orthorhombic ZrPd2Cu (Pmmn), (001) face, 9.7 Å thin film by EAM (force field) -> surface formation energy 2.0 J/m²
rhombohedral Cr2RhN (R3m) by DFT-r2SCAN -> cell parameter a 2.687 Å, cell parameter along the c axis 19.85 Å, mass per unit volume 8.867 g/cm³, average distance from each atom to its closest neighbor 2.112 Å, separation of the closest pair of atoms 1.955 Å
Y2GaSi2 (Immm), (100) surface, 4.0 Å film by r2SCAN+D3(BJ) -> work function Φ 3.3 eV
o-HfO2 (Pca21) by HISS -> calculated largest E_g near the Fermi energy 6.960 eV, calculated ε(lowest unoccupied) − ε(highest occupied) 6.960 eV; vs observed: HfO2 (phase not stated): band gap 5.6 eV (approximate, gate dielectric)
monoclinic K2AgAuS2 (C2/m), (010) face, 12.6 Å thin film by TM (remark: doubtful: it includes the strain energy of another functional's geometry) -> surface formation energy 0.3 J/m²
trigonal ScPd2AgGa2 (P-3m1), neutral Pd-on-Ga antisite defect (PdGa), 36-atom supercell, elemental reference states by SevenNet-0 (machine-learned potential) -> energy of formation 0.2 eV
Al2GaN3 (Immm) by DFT-HSE06 -> calculated electronic band gap 4.1 eV; vs observed: Al2GaN3 (alloy, P63mc): band gap 4.87 eV (film, optical transmittance and reflectance)
monoclinic Cu2HgGeS3Te (Cm), (010) face, 7.9 Å thin film by DFT-PBEsol -> calculated direct band gap 1.237 eV
K3RbCdP2 (R3m) by DFT-PBEsol -> orientationally averaged effective hole mass (harmonic average) 2.113 mₑ, G_VRH 8.08 GPa, VRH-averaged elastic modulus E 20.96 GPa, largest normal-mode wavenumber at the simulation cell's Brillouin-zone center 344.3 cm⁻¹, energy relative to the composition-weighted average of Rb4CdP2 and K4CdP2 in their R-3m forms 2.124 meV per atom, ν_VRH 0.297
orthorhombic ordered Cd0.5Zn0.5S (Pmn21) by N12-SX -> calculated direct band gap 2.710 eV
tetragonal Nb7Mo (P4/mmm), neutral Nb vacancy (VNb) (site 3 of 4), supercell size: 32 atoms, chemical potential limit: Nb-rich by mBEEF (remark: doubtful: it includes the strain energy of another functional's geometry) -> energy of formation 2.9 eV
tetragonal Ti5In4 (I4/mmm), (110) face, 7.1 Å thin film by DFT-HSE06 -> work function Φ 4.4 eV
monoclinic LaTeO4F (C2/m), (110) face, 11.8 Å thin film by DFT-HSE06 -> CBM depth below vacuum 4.8 eV
orthorhombic VAu6Cu (Pmmm), Zn substituting for Cu (Zn_Cu), 1 out of 4 by MACE-MPA-0 (machine-learned potential) -> substitution energy E_sub -0.5 eV
tetragonal Zr2InGa2 (P4/mbm) by PET-OMAD-S (machine-learned potential) -> G_VRH 55.99 GPa, VRH-averaged elastic modulus E 142.2 GPa, C11 159.6 GPa, C12 79.74 GPa, C13 79.89 GPa, C33 132.7 GPa
orthorhombic ordered AlP0.2As0.2Sb0.6 (Imm2), (010) face, 8.4 Å thin film by DFT (LDA) (remark: doubtful: it includes the strain energy of another functional's geometry) -> surface formation energy 0.7 J/m²
Cs3Li3As2 (R-3m), neutral Cs vacancy (18-fold site), 32-atom cell by DFT-HSE06 -> calculated largest E_g near the Fermi energy 1.457 eV, total spin magnetic moment of the cell 1 μB, max. atomic spin moment m_s 0.079 μB
tetragonal SrTiO3, vanadium substituting for Sr, 1 out of 8 by r2SCAN+rVV10 (remark: doubtful: differences from other cells or methods may come from unequal k-meshes, smearings or other settings) -> max. atomic spin moment m_s 2.428 μB
trigonal RbAgPtF6 (P312), neutral interstitial Ag (Ag_i), calculated in a cell of 27 atoms by DFT-HSE06 (remark: doubtful) -> total spin magnetic moment of the cell 0.000 μB, max. atomic spin moment m_s 0.000 μB
monoclinic BiMnSe3 (P21/m), (010) face, 5.5 Å thin film by HISS -> calculated electronic band gap 0.0 eV
rhombohedral Y7CoI12 (R-3), neutral Y vacancy (VY) (6-fold site), 40-atom supercell, elemental reference states by DFT-PBEsol -> energy of formation 1.4 eV
triclinic Sc8Hf2Zr (P-1) by DFT-PBEsol (remark: doubtful: it relaxed to a cell whose proportions differ from the given one's by over 8%) -> E_form 0.0 eV atom⁻¹
Y3Co2Ni (P4/mmm), (110) surface, 4.7 Å film by DFT-r2SCAN -> near-E_F spin polarization 3.00 %, max. atomic spin moment m_s 1.470 μB
hexagonal Mg2Ni3As (P63/mmc), (10-10) face, 4.3 Å thin film by DFT-HSE06 -> work function Φ 3.9 eV